Calculated properties

Calculations on Ge2SiC (P-4m2) (+2% biaxial strain in the (001) plane, other dimensions held) with GFN1-xTB (tight binding) yield a calculated band gap of 0.00 eV.
With GGA-PBE, we obtain for As1 Cd2 Mg1 P1 (No. 156) (+3.6% uniaxial strain along [11-20], other dimensions held) a calculated band gap of 0.00 eV.
With HSEsol, we obtain for Bi1 Hf2 K1 O6 (No. 225) a calculated band gap of 2.01 eV.
With LDA, we obtain for Si2GeSn (Pmm2) (+3% biaxial strain in the (001) plane, other dimensions held) a calculated band gap of 0.00 eV.
With PBE+D3, we obtain for BiTeCl (P63mc) (+1.6% biaxial strain in the (0001) plane) a calculated band gap of 1.09 eV. Experiment gives unstrained BiTeCl (polar hexagonal layered, P63mc) a band gap of 0.7 eV (optical spectroscopy).
Calculations on indium disilicate (No. 12) with HSE06@PBE yield a calculated band gap of 4.96 eV.
Calculations on Tl2ClI (Amm2) with r2SCAN+rVV10 yield a calculated band gap of 2.06 eV.
Calculations on perovskite barium stannate with GW (G0W0 from PBE) yield a calculated band gap of 1.32 eV. Experiment gives it a band gap of 3.1 eV (perovskite).
With WC, we obtain for CoAl3 (P4/mmm) (+2.4% biaxial strain in the (001) plane) a calculated band gap of 0.00 eV.
With GW (G0W0 from LDA), we obtain for ordered Sn<sub>0.5</sub>Si<sub>0.5</sub>O<sub>2</sub> (No. 65) (+0.75% biaxial strain in the (010) plane) a calculated band gap of 4.03 eV.
With GGA-PBEsol, we obtain for Mn3GaN (Pm-3m) (spins ferromagnetic) a calculated band gap of 0.00 eV.
Calculations on Sb4 Sc1 Y1 (No. 38) (-3.6% biaxial strain in the (100) plane) with optB88-vdW yield a calculated band gap of 0.00 eV.